First-principles data

KSbSe2 in P-1, No. 2
functional: HSE06, corrected for spin-orbit coupling
theoretical minimum vertical gap between the valence and conduction bands: 1.91 eV

NaCl-type CsH
functional: optB88-vdW
elastic constant C33: 28.8 GPa
elastic constant C44: 5.0 GPa
elastic constant C66: 5.0 GPa

3C-SiC in F-43m, No. 216
functional: r2SCAN+rVV10
highest phonon frequency as q → 0 including the nonanalytic term: 982 cm⁻¹
ωLO(q → 0): 982 cm⁻¹
measured: zone-centre LO phonon = 976 cm⁻¹ (β)

AgBiP2Se6 in R-3, No. 148, structure from r2SCAN with the rVV10 vdW correction
functional: CAM-B3LYP
theoretical minimum vertical gap between the valence and conduction bands: 4.43 eV
measured: smallest direct gap = 1.67 eV (20 K, micro-thermoreflectance)

LaVI5O16 in P2_1/c, No. 14
functional: r2SCAN0
net magnetization: 0.04 μB per atom

Ag5IO6 in R-3c, No. 167
functional: HSE06 hybrid DFT
a-axis lattice constant: 5.968 Å
lattice parameter c: 32.445 Å
measured: a = 5.937, c = 32.147 Å (diffraction)

B2 TiNi in Pm-3m
functional: HSE06 hybrid DFT
isotropic shear modulus: 82.4 GPa
isotropic modulus of elasticity E: 210 GPa
effective isotropic Poisson ratio: 0.273
elastic constant C11: 222 GPa
elastic constant C12: 120 GPa
elastic constant C13: 120 GPa
measured: Young's modulus = 83 GPa (austenite, approximate value), Poisson's ratio = 0.33 (austenite), C11 = 180 GPa (B2), C12 = 150 GPa (B2); TiNi (phase not stated): shear modulus = 27 GPa (parent (austenite) phase)

anatase TiO2 in I4_1/amd, No. 141
functional: RPBE
theoretical E_gap: 2.14 eV
measured: band gap = 3.2 eV (anatase)

SbSeI in Pnma, No. 62
functional: revPBE+D3
a-axis lattice constant: 8.519 Å
unit-cell parameter b: 4.085 Å
lattice parameter c: 10.245 Å
measured: a = 8.708, b = 4.131, c = 10.422 Å (on the paper's own axes)

hexagonal ReB2
functional: vdW-DF-cx
enthalpy of formation: -0.44 eV atom⁻¹

BaMnF4 in Cmc2_1, No. 36
functional: r2SCAN+rVV10
m_spin(Mn): 4.15 Bohr magnetons
measured: ordered moment = 4.8 μB (for Mn, neutron diffraction)

monoclinic WO2
functional: vdW-DF-cx
a-axis lattice constant: 5.569 Å
unit-cell parameter b: 4.911 Å
lattice parameter c: 5.664 Å
angle between the a and c axes: 120.74 °
measured: a = 4.86, c = 2.77 Å (distorted rutile, rutile-type subcell of distorted form, on the paper's own axes)

tolbachite (CuCl2)
functional: r2SCAN meta-GGA
enthalpy of formation: -0.75 eV atom⁻¹
measured: formation enthalpy = -220.1 kJ/mol (298 K)

SmBiW2O9 in Pnma, No. 62
functional: revPBE+D3
enthalpy of formation: -2.23 eV atom⁻¹

CeB4 in P4/mbm, No. 127
functional: LAK
enthalpy of formation: -0.62 eV atom⁻¹

Na3VB6O13 in P2_12_12_1, No. 19
functional: r2SCAN+rVV10
theoretical E_gap: 3.79 eV